* BaSrNF (R3m): DFT (PBEsol) C33 96.26 GPa, C44 5.84 GPa, Poisson's ratio (Voigt–Reuss–Hill average) 0.343
* AuZn5 (P-62m): DFT (r2SCAN) formation enthalpy -0.11 eV atom⁻¹
* Ga4Al4P3As5 (Cm), on the lattice of In4Al4P3As5: hybrid DFT (HSE06) calculated smallest valence-to-conduction band gap at the same k-point 1.514 eV
* Ca2BiCl (R-3m): DFT (r2SCAN) calculated smallest valence-to-conduction band gap at the same k-point 0.909 eV
* MgY2S3 (P-3m1): hybrid DFT (HSE06) (remark: doubtful: it includes the strain energy of another functional's geometry) formation enthalpy -1.97 eV atom⁻¹
* titanium nitride (TiN) (P-62m): GFN1-xTB (tight binding) (remark: without LO-TO splitting) highest Γ-point phonon frequency 538 1/cm
* copper indium telluride (CuInTe2) (R3m): DFT (r2SCAN) atomic volume 30.3 A^3/atom [experimental value: CuInTe2 (I-42d): volume 29.33 Å³/atom (diffraction)]
* Zr2VB4 (Immm), (001) plane strained biaxially by +1.2%: DFT (r2SCAN) (remark: without LO-TO splitting) highest Γ-point phonon frequency 878 1/cm
* MgZn3Se3Te (P3m1): hybrid DFT (HSE06) calculated bandgap energy 1.52 eV
* HfZrTi2Ta4Ge4 (Amm2): hybrid DFT (HSE06) (remark: doubtful: the cell and its end members may not have kept one structure) mixing energy relative to HfTiTa2Ge2 and ZrTiTa2Ge2 in the I4mm structure 0.062 meV/atom
* In4NP2As (R3m), at 4 gigapascals: hybrid DFT (HSE06) atomic volume 22.5 A^3/atom
* Mg2HgO3 (P4/nmm): PET-OMat-S (machine-learned potential) lowest optical-branch frequency at the BZ center (negative for an imaginary mode) 30.11 1/cm
* SrYAg2 (P4/mmm), on the lattice of SrCaAg2: DFT (r2SCAN) bulk resistivity × MFP, c direction 12.95 10⁻¹⁶ Ω m²
* Ta2NbRh (P4/mmm): hybrid DFT (HSE06) lowest optical-branch frequency at the BZ center (negative for an imaginary mode) 97.82 1/cm
* MoMnFeAl (P4mm), +1.2% biaxial strain in the (100) plane: hybrid DFT (HSE06) calculated bandgap energy 0.00 eV
* Hf8CoRhZn2 (I4/mmm): GAM atomic volume 19.3 A^3/atom
* Ge3TiO8 (Pmmm): hybrid DFT (HSE06) calculated bandgap energy 3.06 eV
* TiCu2Si (P4/mmm): DFT (PBEsol) formation enthalpy -0.34 eV atom⁻¹
* PtSSe (R-3m): HSE06+D3(BJ) atomic volume 18.9 A^3/atom
* Ba4SnSiSe8 (Pm), fixed Ba4SnSiS8 cell: hybrid DFT (HSE06) calculated smallest valence-to-conduction band gap at the same k-point 2.329 eV
* Ti2TaSn (Cmcm): DFT-LDA N(E) within ~0.2 eV of E_F 0.882 states/eV per atom
* calcium bromide (CaBr2) (Fm-3m): LAK atomic volume 30.7 A^3/atom [experimental value: CaBr2 (Pnnm): volume 32.74 Å³/atom (diffraction)]
* YLuNi2Sb2 (P-4m2), SL with (m, n) = (1, 1): DFT (r2SCAN) (remark: doubtful) average electron effective mass 0.70 mₑ
* Al4P2AsSb (Pmm2), at 0.5 gigapascals: DFT (PBEsol) lowest optical-branch frequency at the BZ center (negative for an imaginary mode) 66.36 1/cm, κ_l,avg (300 K) 28.35 W/(m K), mean phonon thermal conductivity κ_ph at 300 K, excluding phonon-isotope scattering 28.74 W/(m K)